First-principles data

Within PBEsol, α2-Ti3Ga ((0001) in-plane biaxial strain of +0.75%) is found to have a lattice parameter a of 5.662 Å, a lattice parameter c of 4.575 Å, a ρ of 5.577 g/cm3, an average nearest-neighbor distance of 2.776 Å, a shortest Ga–neighbor distance in the first coordination shell of 2.791 Å and a largest Ga–ligand distance in the first coordination shell of 2.831 Å. Experiment gives unstrained Ti3Ga (D0_19 (Ni3Sn type), P63/mmc) a = 5.76 Å.
Within PBEsol, TiTa2W2Cr (space group C2/m) is found to have a lattice parameter a of 8.702 Å, a unit cell dimension b of 5.193 Å, a lattice parameter c of 5.067 Å, a ρ of 14.40 g/cm3, an average nearest-neighbor distance of 2.673 Å and a ∠(a, c) of the conventional cell of 123.3 °.
Within PBE, SrAu5 (space group P6/mmm) (+1.5% axial strain in the [0001] direction) is found to have a lattice parameter a of 5.662 Å, a lattice parameter c of 4.751 Å, a ρ of 13.50 g/cm3, an average nearest-neighbor distance of 2.921 Å, a shortest Sr–neighbor distance in the first coordination shell of 3.269 Å and a largest Sr–ligand distance in the first coordination shell of 3.695 Å. Experimentally, unstrained SrAu5 (P6/mmm) has a = 5.627, c = 4.616 Å (diffraction).
Within r2SCAN, Mg2Zn2SeTe3 (space group Fmm2) (-0.5% axial strain in the [100] direction) is found to have a lattice parameter a of 8.622 Å, a unit cell dimension b of 8.724 Å, a lattice parameter c of 12.44 Å, a ρ of 4.551 g/cm3, an average nearest-neighbor distance of 2.581 Å and a shortest Zn–neighbor distance in the first coordination shell of 2.505 Å.
ScZnTlC2 (space group P-4m2) (at p = 10 GPa) was studied in PBE, where its lattice parameter a equals 3.777 Å, its lattice parameter c equals 5.337 Å, its ρ equals 7.389 g/cm3, its average nearest-neighbor distance equals 2.236 Å, its shortest Sc–neighbor distance in the first coordination shell equals 2.180 Å and its largest Sc–ligand distance in the first coordination shell equals 2.180 Å.
Within PBEsol, LaSc (space group P4/mmm) ((001) in-plane biaxial strain of -2%) is found to have a lattice parameter a of 3.546 Å, a lattice parameter c of 4.491 Å, a ρ of 5.408 g/cm3, an average nearest-neighbor distance of 3.366 Å, a shortest La–neighbor distance in the first coordination shell of 3.366 Å and a largest La–ligand distance in the first coordination shell of 3.546 Å.
Within PBE, Mo3Si (space group Fm-3m) is found to have a lattice parameter a of 6.201 Å, a ρ of 8.801 g/cm3 and an average nearest-neighbor distance of 2.685 Å. As measured, Mo3Si (A15, Pm-3n) has a density of 8.97 g/cm³ (from lattice constants, X-ray).
WAg (space group Cmme) was studied in LDA, where its lattice parameter a equals 3.119 Å, its unit cell dimension b equals 4.394 Å, its lattice parameter c equals 9.190 Å, its ρ equals 15.39 g/cm3 and its average nearest-neighbor distance equals 2.688 Å.
Within PBE, In2Ga2Sb3P (space group R3m) is found to have a lattice parameter a of 4.430 Å, a lattice parameter c of 43.63 Å, a ρ of 5.143 g/cm3, an average nearest-neighbor distance of 2.665 Å, a shortest P–neighbor distance in the first coordination shell of 2.575 Å and a largest P–ligand distance in the first coordination shell of 2.632 Å.
Within PBE, PtNi3Si4 (space group Pm) (+3% axial strain in the [010] direction) is found to have a lattice parameter a of 5.230 Å, a unit cell dimension b of 3.540 Å, a lattice parameter c of 5.672 Å, a ρ of 7.647 g/cm3, an average nearest-neighbor distance of 2.323 Å and a shortest Pt–neighbor distance in the first coordination shell of 2.388 Å.
RbNa2Mn2F7 (space group I4/mmm) was studied in PBE+U, where its lattice parameter a equals 4.254 Å and its lattice parameter c equals 20.51 Å.
1T-VTe2 (+3% axial strain in the [0001] direction) was studied in PBE+D3(BJ), where its lattice parameter a equals 3.548 Å, its lattice parameter c equals 6.520 Å, its ρ equals 7.152 g/cm3, its average nearest-neighbor distance equals 2.677 Å, its shortest Te–neighbor distance in the first coordination shell equals 2.677 Å and its largest Te–ligand distance in the first coordination shell equals 2.677 Å. Measurements on unstrained VTe2 (CdI2 type, P-3m1) find a = 3.689, c = 6.405 Å.
NbTi3Si2Ge2 (space group Pmmm) (+2% uniaxial strain along [001]) was studied in r2SCAN, where its lattice parameter a equals 3.598 Å, its unit cell dimension b equals 4.551 Å, its lattice parameter c equals 7.631 Å, its ρ equals 5.820 g/cm3, its average nearest-neighbor distance equals 2.615 Å and its shortest Ti–neighbor distance in the first coordination shell equals 2.600 Å.
KNaGa2Te4 (space group I422) (+2% axial strain in the [110] direction) was studied in PBEsol, where its lattice parameter a equals 8.345 Å, its lattice parameter c equals 6.826 Å, its ρ equals 4.976 g/cm3, its average nearest-neighbor distance equals 2.842 Å, its shortest Ga–neighbor distance in the first coordination shell equals 2.649 Å and its largest Ga–ligand distance in the first coordination shell equals 2.657 Å.
GeC3Si6 (space group Cm) was studied in PBEsol, where its lattice parameter a equals 11.39 Å, its unit cell dimension b equals 3.335 Å, its lattice parameter c equals 8.450 Å, its ρ equals 3.261 g/cm3, its average nearest-neighbor distance equals 1.898 Å and its ∠(a, c) of the conventional cell equals 118.4 °.
SbVC2 (space group P63mc) was studied in PBE+D3(BJ), where its lattice parameter a equals 3.273 Å, its lattice parameter c equals 13.80 Å, its ρ equals 5.103 g/cm3 and its average nearest-neighbor distance equals 1.999 Å.
Within LDA, rocksalt VC (space group Fm-3m) is found to have a lattice parameter a of 4.088 Å, a ρ of 6.122 g/cm3, an average nearest-neighbor distance of 2.044 Å and a minimum pair distance r_min around V sites of 2.044 Å. Experiment gives VC (Fm-3m) a = 4.16 Å and a density of 5.77 g/cm³ (specific gravity).
Within r2SCAN, GaAlAs2 (space group P3m1) ((0001) in-plane biaxial strain of +2.4%) is found to have a lattice parameter a of 4.096 Å, a lattice parameter c of 13.06 Å, a ρ of 4.316 g/cm3, an average nearest-neighbor distance of 2.471 Å, a shortest As–neighbor distance in the first coordination shell of 2.469 Å and a largest As–ligand distance in the first coordination shell of 2.498 Å.
MnFeNi (space group P3m1) (-2.25% uniaxial strain along [0001]) was studied in PBEsol, where its lattice parameter a equals 2.438 Å, its lattice parameter c equals 5.844 Å, its ρ equals 9.358 g/cm3, its average nearest-neighbor distance equals 2.357 Å, its shortest Ni–neighbor distance in the first coordination shell equals 2.438 Å and its largest Ni–ligand distance in the first coordination shell equals 2.448 Å.
HfTiV2O8 (space group Pm) ((010) in-plane biaxial strain of +1.6%) was studied in PBEsol, where its lattice parameter a equals 6.117 Å, its unit cell dimension b equals 3.736 Å, its lattice parameter c equals 9.063 Å, its ρ equals 3.658 g/cm3, its average nearest-neighbor distance equals 1.831 Å and its shortest O–neighbor distance in the first coordination shell equals 1.715 Å.
Within PBE, NbWAl10 (space group P312) is found to have a lattice parameter a of 4.956 Å, a lattice parameter c of 8.978 Å, a ρ of 4.752 g/cm3, an average nearest-neighbor distance of 2.774 Å, a shortest Nb–neighbor distance in the first coordination shell of 2.806 Å and a largest Nb–ligand distance in the first coordination shell of 2.862 Å.
Within PBE, MgSiN2 (space group P3m1) (+0.5% biaxial strain in the (0001) plane) is found to have a lattice parameter a of 3.124 Å, a lattice parameter c of 5.294 Å, a ρ of 2.984 g/cm3, an average nearest-neighbor distance of 1.797 Å, a shortest Si–neighbor distance in the first coordination shell of 1.647 Å and a largest Si–ligand distance in the first coordination shell of 1.647 Å. Experiment gives unstrained MgSiN2 (Pna21) a density of 3140 kg/m³ (ceramic, 300 K).
Within PBEsol, Hf5C2N3 (space group I4/mmm) (-1.2% uniaxial strain along [001]) is found to have a lattice parameter a of 3.213 Å, a lattice parameter c of 22.45 Å, a ρ of 13.73 g/cm3, an average nearest-neighbor distance of 2.225 Å, a shortest C–neighbor distance in the first coordination shell of 2.204 Å and a largest C–ligand distance in the first coordination shell of 2.272 Å.
Pb3ZrTi2O9 (space group Pm) was studied in PBEsol, where its lattice parameter a equals 5.785 Å, its unit cell dimension b equals 3.967 Å, its lattice parameter c equals 8.937 Å, its ρ equals 8.005 g/cm3, its average nearest-neighbor distance equals 2.023 Å and its ∠(a, c) of the conventional cell equals 105.6 °.
B20 MnSi (space group P213) was studied in PBEsol, where its lattice parameter a equals 4.483 Å, its ρ equals 6.119 g/cm3, its average nearest-neighbor distance equals 2.267 Å, its shortest Mn–neighbor distance in the first coordination shell equals 2.267 Å and its largest Mn–ligand distance in the first coordination shell equals 2.750 Å. Measurements on it find a = 4.557 Å (cubic) and a density of 5.9 g/cm³ (cubic).
Within PBE, In4Ga3Sb7 (space group R3m) is found to have a lattice parameter a of 4.575 Å, a lattice parameter c of 78.24 Å, a ρ of 5.342 g/cm3 and an average nearest-neighbor distance of 2.766 Å.
θ-TaN (space group P-6m2) (at p = 12 GPa) was studied in PBEsol, where its lattice parameter a equals 2.894 Å, its lattice parameter c equals 2.848 Å, its ρ equals 15.67 g/cm3, its average nearest-neighbor distance equals 2.195 Å, its shortest Ta–neighbor distance in the first coordination shell equals 2.195 Å and its largest Ta–ligand distance in the first coordination shell equals 2.195 Å. As measured, TaN (P-6m2) at ambient pressure has a = 2.94, c = 2.89 Å (single crystal, single-crystal XRD). As measured, TaN (hexagonal, P-62m) at ambient pressure has a density of 14.1 g/cm³ (directly measured, not X-ray density).
V2WMo (space group Fm-3m) was studied in PBEsol, where its lattice parameter a equals 6.082 Å, its ρ equals 11.27 g/cm3 and its average nearest-neighbor distance equals 2.633 Å.
Within PBE, MnZnTe2 (space group Cm) ((010) in-plane biaxial strain of +0.75%) is found to have a lattice parameter a of 7.578 Å, a unit cell dimension b of 4.376 Å, a lattice parameter c of 7.725 Å, a ρ of 5.151 g/cm3, an average nearest-neighbor distance of 2.686 Å and a shortest Zn–neighbor distance in the first coordination shell of 2.683 Å.
Within PBE, Li3SeS2 (space group P4/mmm) (at p = 10 GPa) is found to have a lattice parameter a of 2.814 Å, a lattice parameter c of 10.34 Å, a ρ of 3.325 g/cm3, an average nearest-neighbor distance of 2.576 Å, a shortest Se–neighbor distance in the first coordination shell of 2.790 Å and a largest Se–ligand distance in the first coordination shell of 2.814 Å.
AgCu2Sn (space group Pm) was studied in r2SCAN, where its lattice parameter a equals 4.840 Å, its unit cell dimension b equals 4.413 Å, its lattice parameter c equals 5.911 Å, its ρ equals 9.304 g/cm3, its average nearest-neighbor distance equals 2.676 Å and its ∠(a, c) of the conventional cell equals 90.47 °.
Within LDA, B1 CaTe is found to have a lattice parameter a of 6.221 Å, a ρ of 4.625 g/cm3 and an average nearest-neighbor distance of 3.111 Å. When it is measured, a = 6.345 Å (rocksalt) and the density is 4.33 g/cm³ (B1).